{"formula": "Ge1 Mg2 O10 Si3", "sg": "P-1", "xc": "MACE-MPA-0 (machine-learned potential)", "remark": "without LO-TO splitting", "highest zone-center phonon [cm-1]": 993}
{"formula": "antiperovskite tetramanganese nitride", "case": "under 6 GPa", "xc": "GGA-PBEsol", "remark": "without LO-TO splitting", "highest zone-center phonon [cm-1]": 681}
{"formula": "Ir2 La1 Zr2", "sg": "I4/mmm", "xc": "GGA-PBEsol", "remark": "without LO-TO splitting", "highest zone-center phonon [cm-1]": 231}
{"formula": "TiSi2-type titanium digermanide", "case": "under biaxial strain of +1% in the (100) plane", "xc": "GGA-PBEsol", "remark": "without LO-TO splitting", "highest zone-center phonon [cm-1]": 301}
{"formula": "Al2 Ga2 N5 Sc1", "sg": "R3m", "case": "under biaxial strain of -1% in the (0001) plane", "xc": "GGA-PBEsol", "remark": "without LO-TO splitting", "highest zone-center phonon [cm-1]": 791}
{"formula": "La3Cd2", "sg": "I4/mmm", "xc": "GGA-PBEsol", "remark": "without LO-TO splitting", "highest zone-center phonon [cm-1]": 106}
{"formula": "Cu1 Ti1 Zr1", "sg": "I4mm", "xc": "HSE", "remark": "without LO-TO splitting", "highest zone-center phonon [cm-1]": 253}
{"formula": "Rb2TiCl2Br4", "sg": "C2/m", "xc": "GGA-PBEsol", "remark": "without LO-TO splitting", "highest zone-center phonon [cm-1]": 337}
{"formula": "Re1 S2 Se4 Sn2", "sg": "P3m1", "xc": "r²SCAN+rVV10", "remark": "without LO-TO splitting", "highest zone-center phonon [cm-1]": 334}
{"formula": "Y4AgIn", "sg": "P4/mmm", "xc": "MACE-MPA-0 (machine-learned potential)", "remark": "without LO-TO splitting", "highest zone-center phonon [cm-1]": 130}
{"formula": "Bi1 In4 Sb3", "sg": "Amm2", "xc": "PET-MAD-S 1.6 (machine-learned potential)", "remark": "without LO-TO splitting", "highest zone-center phonon [cm-1]": 172}
{"formula": "Al1 N1 Zr2", "sg": "R-3m", "xc": "SevenNet-0 (machine-learned potential)", "remark": "without LO-TO splitting", "highest zone-center phonon [cm-1]": 403}
{"formula": "Sb1 Sc1 Se3", "sg": "P2_1/m", "case": "-2% [100] uniaxial strain", "xc": "r²SCAN+D3(BJ)", "remark": "without LO-TO splitting", "highest zone-center phonon [cm-1]": 269}
{"formula": "Cu1 Ni2 Y2", "sg": "Immm", "xc": "GGA-PBEsol", "remark": "without LO-TO splitting", "highest zone-center phonon [cm-1]": 220}
{"formula": "CdAl2SeTe3", "sg": "P1", "xc": "GGA-PBEsol", "remark": "without LO-TO splitting", "highest zone-center phonon [cm-1]": 344}
{"formula": "Cu1 Li5 O4", "sg": "C2/m", "case": "under biaxial strain of -1% in the (100) plane", "xc": "HSE", "remark": "without LO-TO splitting", "highest zone-center phonon [cm-1]": 660}
{"formula": "Al1 Cd3 O6 Sc1", "sg": "R3m", "case": "under 12 GPa", "xc": "HSE", "remark": "without LO-TO splitting", "highest zone-center phonon [cm-1]": 782}
{"formula": "Heusler FeCo2Ge", "case": "+2.4% [110] uniaxial strain", "xc": "SevenNet-0 (machine-learned potential)", "remark": "without LO-TO splitting", "highest zone-center phonon [cm-1]": 228}
{"formula": "Lu1 Nb1 O8 Si2", "sg": "I-4m2", "xc": "r²SCAN", "remark": "without LO-TO splitting", "highest zone-center phonon [cm-1]": 1072}
{"formula": "chalcopyrite-type zinc germanium phosphide", "xc": "PET-OMAD-S+D3(BJ) (machine-learned potential)", "remark": "without LO-TO splitting", "highest zone-center phonon [cm-1]": 400, "experimental value": "highest zone-centre phonon = 399 cm⁻¹ (optical phonon spectroscopy)"}
{"formula": "Hg1 Mg3 Te4", "sg": "Amm2", "case": "+2% [001] uniaxial strain", "xc": "GGA-PBEsol", "remark": "without LO-TO splitting", "highest zone-center phonon [cm-1]": 277}
{"formula": "As2 Ca1 Cd1 Rb2", "sg": "P-4m2", "xc": "PET-MAD-S 1.6 (machine-learned potential)", "remark": "without LO-TO splitting", "highest zone-center phonon [cm-1]": 229}
{"formula": "MgLi2SiSe4", "sg": "Pmn21", "xc": "PET-MAD-S 1.6 (machine-learned potential)", "remark": "without LO-TO splitting", "highest zone-center phonon [cm-1]": 438}
{"formula": "Hf2 O9 Pb3 Zr1", "sg": "P3m1", "xc": "MACE-MPA-0 (machine-learned potential)", "remark": "without LO-TO splitting", "highest zone-center phonon [cm-1]": 740}
{"formula": "RuRh3Al4", "sg": "P4/mmm", "xc": "PET-OMAD-S (machine-learned potential)", "remark": "without LO-TO splitting", "highest zone-center phonon [cm-1]": 390}
{"formula": "As1 Ba1 O6 Sb1", "sg": "P312", "case": "under 8 GPa", "xc": "DFT-LDA", "remark": "without LO-TO splitting", "highest zone-center phonon [cm-1]": 727}
{"formula": "Ag1 Au5 Ga1", "sg": "P4/mmm", "xc": "PET-OMAD-S (machine-learned potential)", "remark": "without LO-TO splitting", "highest zone-center phonon [cm-1]": 202}
{"formula": "chalcopyrite magnesium silicon arsenide", "sg": "I-42d", "case": "under biaxial strain of +3% in the (001) plane", "xc": "DFT-LDA", "remark": "without LO-TO splitting", "highest zone-center phonon [cm-1]": 392}
{"formula": "Al6 Hf1 Ru3 Ti2", "sg": "Imm2", "xc": "GGA-PBEsol", "remark": "without LO-TO splitting", "highest zone-center phonon [cm-1]": 396}
{"formula": "Au2 Sr1 Zn1", "sg": "R-3m", "xc": "GGA-PBEsol", "remark": "without LO-TO splitting", "highest zone-center phonon [cm-1]": 173}
{"formula": "Ca1 Co1 O6 Pt1", "sg": "P312", "xc": "r²SCAN", "remark": "without LO-TO splitting", "highest zone-center phonon [cm-1]": 675}
{"formula": "I4 K2 Te1", "sg": "I4/mmm", "xc": "PET-MAD-S 1.6 (machine-learned potential)", "remark": "without LO-TO splitting", "highest zone-center phonon [cm-1]": 138}